Simulation summary

* Cd3SSeTe in Cm, (010) surface, 6.5 Å film: DFT (PBEsol) computed minimum direct energy gap 1.562 eV
* IrCoSi2 in P21, (001) surface, 13.9 Å film: DFT (PBE) surface energy σ 1.49 J/m2
* zinc-blende InP in F-43m: DFT (PBE) V/N 26.5 Å³/atom; vs lab value: volume = 25.27 Å³/atom (diffraction)
* HfTiNb2N4 in Pmm2, neutral Ti vacancy, 32-atom cell: DFT (PBEsol) mean radial shift ⟨Δr⟩ of the defect's first neighbours (negative if inward) 0.087 Å, displacement d_max of the most displaced host atom 0.103 Å
* monoclinic SnTiS2Se2 in Pm, no. 6, sheet, 2 layers: DFT-LDA (remark: doubtful) vacuum work function 6.08 eV
* wurtzite boron monophosphide: DFT (PBE) computed minimum direct energy gap 2.749 eV; vs lab value: BP (F-43m): smallest direct gap = 4.25 eV (film, photo- and electroreflectance)
* 2H-silver aluminium oxide: DFT (PBEsol) ΔHf -2.02 eV atom⁻¹
* AlInGa4N6 in Cmm2: rVV10 (remark: doubtful) lattice constant a 3.800 Å, unit-cell edge length b 14.02 Å, average distance from Al to its 3 nearest neighbors 1.911 Å
* η2-CuAl, Zn replacing Cu (site 2 of 3), 10% Zn: r2SCAN meta-GGA DOS within ~0.4 eV of EF 0.208 states/eV per atom
* Hf2TiS6 in C2/m, sheet, 1 layer: DFT-LDA valence band maximum below the vacuum level 6.28 eV
* orthorhombic In4Au(110) in Ccce, no. 68, 11.4 Å film: DFT (PBE) surface energy σ 0.44 J/m2
* monoclinic ordered CdAl2Se2.5S1.5 in Cm, no. 8: PET-MAD-S 1.6 (machine-learned potential) V/N 21.5 Å³/atom
* orthorhombic SnSi2Ge3 in Cmc2_1, no. 36: GFN1-xTB (tight binding) compression modulus 76 GPa
* tetragonal NiCoSi4 in P4/mmm, no. 123: DFT (PBEsol) DOS within ~0.2 eV of EF 0.200 states/eV per atom
* rock-salt manganous oxide(001) in Fm-3m, no. 225, 17.4 Å film: vdW-DF-C09 (remark: not the ground state; doubtful: it includes the strain energy of another functional's geometry) surface energy σ 1.01 J/m2
* monoclinic PtCoGeSi(100) in P2_1, no. 4, 9.5 Å film: DFT (PBEsol) surface energy σ 0.92 J/m2
* wurtzite gallium monophosphide(10-10) in P6_3mc, no. 186, 13.3 Å film: PET-OMat-S (machine-learned potential) surface energy σ 0.65 J/m2; vs lab value: GaP (F-43m): surface energy = 2 J/m² (single crystal, (111) face, indentation bend fracture)
* orthorhombic Ca2PbO4 (dicalcium lead tetraoxide) in Pbam, no. 55, (010) surface plane, 9.7 Å film: HSE06@PBE CBM depth below vacuum 3.27 eV
* 4H-Ag in P63/mmc, neutral Ag vacancy (site 1 of 2), 36-atom cell, from the pure elements: MACE-MPA-0 (machine-learned potential) energy of formation 0.78 eV
* TiTaAl6 in C2/m: MACE-MPA-0 (machine-learned potential) ΔHf -0.37 eV atom⁻¹
* gamma-zinc(II) chloride, sheet, 2 layers: HSE06@PBE computed minimum direct energy gap 5.516 eV
* orthorhombic Cr2MoSi6(001) in C222, no. 21, 12.9 Å film: PBE+rVV10L (remark: doubtful) vacuum work function 4.38 eV
* trigonal ordered W0.25Mo0.75S1.75Se0.25 in P3m1, no. 156: HSE06@PBE (remark: doubtful: the step to a band edge, which was taken from another method's bands, may not hold here) computed largest eigenvalue gap in the neighborhood of the Fermi level 1.098 eV, computed gap between the highest occupied and lowest unoccupied levels 1.098 eV
* monoclinic Li5SbO5 in C2/m, no. 12, neutral interstitial H atom, 44-atom cell, from the pure elements: PBE+D3 (remark: doubtful: it includes the strain energy of another functional's geometry) energy of formation 1.41 eV
* hexagonal WNbSe4 in P-6m2, no. 187: optB88-vdW DOS within ~0.4 eV of EF 0.410 states/eV per atom
* B20 PtAl in P213, Ga substituting for Al, 25% Ga: DFT (PBE) lattice constant a 4.929 Å, average distance from the impurity site to the 7 nearest atoms 2.644 Å, relative variation of the volume per atom 0.763 %
* bcc molybdenum(110), 20.1 Å film: DFT (PBE) DOS within ~0.2 eV of EF 0.779 states/eV per atom
* orthorhombic CaLiN in Pnma, no. 62: TPSS computed minimum direct energy gap 1.431 eV
* B1 calcium monoselenide(001), 11.8 Å film: HSE06@PBE computed band-gap energy 3.37 eV; vs lab value: bulk CaSe (NaCl type, Fm-3m): band gap = 3.85 eV (single crystal, 2 K, indirect, X conduction band to Γ valence band)
* SnIrO4 in I41md: DFT (PBEsol) V/N 11.4 Å³/atom
* beta-gallium sesquioxide(100), 18.2 Å film: revPBE+D3(BJ) valence band maximum below the vacuum level 7.01 eV
* rhombohedral ordered Ba0.5Sr0.5F2 in R-3m, no. 166: DFT-LDA ΔHf -4.29 eV atom⁻¹